Simulation summary

When Ni3CoB4 in Pm is calculated with PET-OMat-S (machine-learned potential) (remark: without LO-TO splitting), the highest zone-center phonon frequency is 755 cm⁻¹.
We ran PET-OMat-S (machine-learned potential) on a nanosheet of TiSSe (+1% in-plane biaxial strain) (remark: without LO-TO splitting) and found that its highest zone-center phonon frequency is 350 cm⁻¹.
When ordered Al<sub>0.75</sub>In<sub>0.25</sub> in I4/mmm, no. 139 is calculated with DFT (PBEsol) (remark: without LO-TO splitting), the highest zone-center phonon frequency is 254 cm⁻¹.
We ran DFT-LDA on ordered Si<sub>0.5</sub>Ge<sub>0.5</sub> in P3m1, no. 156 (remark: without LO-TO splitting) and found that its highest zone-center phonon frequency is 480 cm⁻¹. Experiment gives Si0.5Ge0.5 (diamond-type random alloy, Fd-3m) a highest zone-centre phonon of 490 cm⁻¹ (film, 300 K, Raman scattering).